Simulation summary

Q: What does r2SCAN meta-GGA give for a neutral vacancy on the In sublattice in SrInGeH (P3m1) (supercell of 36 atoms)?
A: The calculated widest gap near the Fermi level is 0.686 eV and the calculated gap between filled and empty levels is 0.000 eV.

Q: What does DD-RSH-CAM give for Ba substituting for K (site 2 of 2) in K2SrSnCl6 (R3) (1 in 6) (remark: doubtful)?
A: The calculated widest gap near the Fermi level is 3.386 eV.

Q: What does DFT (PBEsol) give for Pb substituting for Se (site 2 of 2) in GaSe (P-6m2) (1 in 16)?
A: The calculated widest gap near the Fermi level is 0.202 eV and the calculated gap between filled and empty levels is 0.000 eV.
In experiments on undoped GaSe (P-6m2), the band gap is 2.03 eV (300 K, quoted from Bube 1960).

Q: What does HSE06 hybrid DFT give for Cl substituting for S (site 1 of 2) in CdS (Pmmn) (1 in 12)?
A: The calculated widest gap near the Fermi level is 1.885 eV and the calculated gap between filled and empty levels is 0.000 eV.
As measured, undoped CdS (hexagonal (greenockite)) has a band gap of 2.42 eV (direct).

Q: What does HSE06 hybrid DFT give for a Sb-for-Se substitution (site 3 of 4) in Cd5HgSe6 (R3) (substituted fraction x = 1/12)?
A: The calculated widest gap near the Fermi level is 0.685 eV and the calculated gap between filled and empty levels is 0.000 eV.

Task: estimate the DD-PBE0 result for a Te-for-S substitution in CuBSSe (Cc) (substituted fraction x = 1/10).
Answer: calculated widest gap near the Fermi level 2.149 eV and calculated gap between filled and empty levels 2.149 eV

Task: estimate the HSE06 hybrid DFT result for a Bi-for-Se substitution in Pb2SeTe (Pmm2) (substituted fraction x = 1/8).
Answer: calculated widest gap near the Fermi level 0.548 eV and calculated gap between filled and empty levels 0.000 eV
In experiments on undoped PbSe0.5Te0.5 (alloy, Fm-3m), the band gap is 0.3 eV (300 K, optical gap).

Task: estimate the r2SCANh result for a Te-for-Se substitution in nickel(II) selenate (Cmcm) (substituted fraction x = 1/6).
Answer: calculated widest gap near the Fermi level 3.168 eV, calculated gap between filled and empty levels 3.168 eV, net spin moment of the cell 12 μB and largest spin moment on one atom 1.747 μB

Q: What does r2SCAN meta-GGA give for Cu8Zn4Si4TeSe15 (P1)?
A: The calculated widest gap near the Fermi level is 0.934 eV and the calculated gap between filled and empty levels is 0.934 eV.

Task: estimate the HSE06 hybrid DFT result for a P-for-Se substitution in Cu2CdSnS2Se2 (Fmm2) (substituted fraction x = 1/8).
Answer: calculated widest gap near the Fermi level 0.693 eV and calculated gap between filled and empty levels 0.000 eV

Task: estimate the HSE06 hybrid DFT result for Cs2GeBr6 (Fm-3m).
Answer: calculated widest gap near the Fermi level 2.806 eV and calculated gap between filled and empty levels 2.168 eV

Task: estimate the HSE06 hybrid DFT result for Ga2AsSb (P1).
Answer: calculated widest gap near the Fermi level 0.777 eV and calculated gap between filled and empty levels 0.777 eV
In experiments on GaAs0.5Sb0.5 (alloy, F-43m), the band gap is 0.81 eV.